GGA-PBEsol gives LaY2NO2 (space group P-3m1, #164) an atomic volume of 14.7 A^3/atom.
r2SCAN meta-GGA gives VWP2 (vanadium tungsten phosphide) (space group P-3m1, #164) a lowest ω_opt(Γ) (< 0 if imaginary) of 200.2 cm⁻¹, an ab-plane electron-phonon resistivity at 300 K of 28.26 μΩ·cm, a c-axis ρ_e-ph at 300 K of 13.86 μΩ·cm, an electron-phonon interaction constant lambda of 0.303 and a 300 K electron mean free path of 6.718 nm.
HSE06 hybrid DFT gives Au (space group Im-3m) a density of electronic states g(E) within roughly 0.2 eV on either side of the Fermi level of 0.232 states/eV per atom and a ⟨v_F⟩ of 17.08 10⁵ m/s.
PET-OMAD-S (machine-learned potential) gives YAl intermetallic (space group Pm-3m, #221) an atomic volume of 22.6 A^3/atom.
HSE06 hybrid DFT gives AuAlS2 (gold aluminum sulfide) (space group P2/c, #13) (+0.75% uniaxial strain along [001]) a longest center-to-vertex distance in the S coordination polyhedron of 2.480 Å and a mean transverse normal strain of -0.140 %.
PET-MAD-S 1.6 (machine-learned potential) predicts that Al4NP2Bi (space group P-4m2, #115) has a G_H of 34.29 GPa, a Young's modulus E in the Hill approximation of 90.28 GPa, a C11 of 120.0 GPa, a C12 of 59.55 GPa, a C13 of 65.96 GPa and a C33 of 114.6 GPa.
HSE06+D3(BJ) gives TiSn3S6Te2 (space group P3m1, #156) (remark: without LO-TO splitting) a highest phonon wavenumber at q = 0 (without LO–TO splitting) of 368 cm⁻¹.
GGA-PBEsol gives MnP-type nickel monogermanide (+0.8% biaxial strain in the (010) plane) (remark: without LO-TO splitting) a highest phonon wavenumber at q = 0 (without LO–TO splitting) of 277 cm⁻¹.
DFT-LDA gives ScHfNi (space group P4/nmm) a density of electronic states g(E) within roughly 0.2 eV on either side of the Fermi level of 0.965 states/eV per atom.
HSEsol+SOC gives GaPSe4 (space group P-42c, #112) (at 0.5 GPa) a calculated smallest direct gap of 2.501 eV.
r2SCAN meta-GGA gives indium orthotantalate (space group C2/m, #12) (on the lattice of InVO4) a lowest ω_opt(Γ) (< 0 if imaginary) of -70.65 cm⁻¹, an average electronic part of the relative permittivity of 3.554 and a direction-averaged n(0) of 1.885.
r2SCAN+rVV10 gives Na3MnH6 (space group R-3) (-3.6% biaxial strain in the (11-20) plane) a net spin moment of 0.20 μ_B/atom.
HSE06 hybrid DFT predicts that Y4AgZn intermetallic (space group P4/mmm, #123) has a formation enthalpy of -0.23 eV atom⁻¹.
GGA-PBEsol predicts that Ti2RhPtZn2 intermetallic (space group P-6m2, #187) has a density of electronic states g(E) within roughly 0.2 eV on either side of the Fermi level of 0.849 states/eV per atom, a G_H of 51.23 GPa, a Young's modulus E in the Hill approximation of 140.2 GPa, a C11 of 291.3 GPa, a C12 of 172.7 GPa and a C13 of 95.79 GPa.
MS2 gives ThCr2Si2-type SrCo2Si2 a density of electronic states g(E) within roughly 0.2 eV on either side of the Fermi level of 0.286 states/eV per atom.
HSE06 hybrid DFT gives Ti2Te (titanium telluride) (space group P6_3/mmc, #194) (on the lattice of Pt2Te) a maximum local spin moment of 0.852 μ_B.
SevenNet-0 (machine-learned potential) gives IrPS (space group P2_13, #198) (+3.6% uniaxial strain along [001], other dimensions held) a lowest ω_opt(Γ) (< 0 if imaginary) of 74.71 cm⁻¹.
PBEsol+D3(BJ) gives B1 magnesium monoxide (+4.5% shear strain between [001] and [110]) a strain energy E_s of 8.944 meV atom⁻¹ and a shear stress component of 6.600 GPa.
HSE06 hybrid DFT gives SrGaTlS4 (space group P4/nbm) a B_0 of 33 GPa.
DFT-LDA gives Hf3Ru2Ir (space group P4/mmm) a density of electronic states g(E) within roughly 0.2 eV on either side of the Fermi level of 0.514 states/eV per atom.
SevenNet-l3i5 (machine-learned potential) predicts that Cu3CdZn2O6 (space group P3m1) has a G_H of 14.95 GPa, a Young's modulus E in the Hill approximation of 43.01 GPa, a C11 of 143.8 GPa, a C12 of 114.7 GPa, a C13 of 96.10 GPa and a C33 of 146.0 GPa.
vdW-DF-cx gives Pt2Te (platinum telluride) (space group P6_3/mmc, #194) (+1.5% uniaxial strain along [1-100]) a density of electronic states g(E) within roughly 0.2 eV on either side of the Fermi level of 0.496 states/eV per atom.
PET-OMat-S (machine-learned potential) gives HfMnCoRh intermetallic (space group F-43m, #216) an atomic volume of 14.9 A^3/atom.
PET-OMat-S (machine-learned potential) predicts that LiInZrSe3 (space group P21/m) has a formation enthalpy of -1.05 eV atom⁻¹.
PET-MAD-S 1.6 (machine-learned potential) predicts that A15 trivanadium silicide (-3% uniaxial strain along [110]) has a strain energy E_s of 8.198 meV atom⁻¹ and a uniaxial stress (+ tensile, − compressive) of -6.816 GPa.
GGA-PBEsol predicts that MgTiIrGa (space group F-43m) (-1% uniaxial strain along [111]) has an atomic volume of 14.6 A^3/atom.
PET-MAD-S 1.6 (machine-learned potential) gives CsCl-type LiPd (space group Pm-3m, #221) (remark: without LO-TO splitting) a highest phonon wavenumber at q = 0 (without LO–TO splitting) of 379 cm⁻¹.
M06-SX gives scandium sesquioxide (space group P-42_1c, #114) a calculated band gap of 5.83 eV. When Sc2O3 (cubic, Ia-3) is measured, the band gap is 6.0 eV.
GGA-PBEsol gives ordered SnSi1.5Ge0.5C2 (space group R3m, #160) a C33 of 329.4 GPa, a C44 of 72.07 GPa, a ν_H of 0.257, a Vickers hardness (empirical model) of 12.10 GPa, a v_L (polycrystal) of 6.924 km s⁻¹ and a S-wave velocity of the polycrystalline material of 3.960 km s⁻¹.
GGA-PBEsol gives scheelite-type calcium molybdenum oxide (+1.5% uniaxial strain along [110]) (remark: without LO-TO splitting) a highest phonon wavenumber at q = 0 (without LO–TO splitting) of 877 cm⁻¹. When unstrained CaMoO4 (I41/a) is measured, the highest zone-centre phonon is 877 cm⁻¹ (Raman spectroscopy).
DFT-LDA predicts that CdHg2Mn2O5 (space group R3m) has a density of electronic states g(E) within roughly 0.2 eV on either side of the Fermi level of 0.228 states/eV per atom, a spin polarization P close to the Fermi level of 59.45 % and a maximum local spin moment of 3.845 μ_B.
r2SCAN meta-GGA gives MoSi2-type Ti2Pd (-1.5% uniaxial strain along [100]) a unit-cell parameter c of 10.03 Å, a volumetric mass density of 7.054 g/cm3, an average nearest-neighbor distance of 2.730 Å, a distance from palladium to the closest atom in its first coordination shell of 2.730 Å, a longest center-to-vertex distance in the Pd coordination polyhedron of 2.730 Å and a mean transverse normal strain of 0.555 %. Experimentally, unstrained Ti2Pd (I4/mmm) has a = 3.09, c = 10.054 Å (diffraction).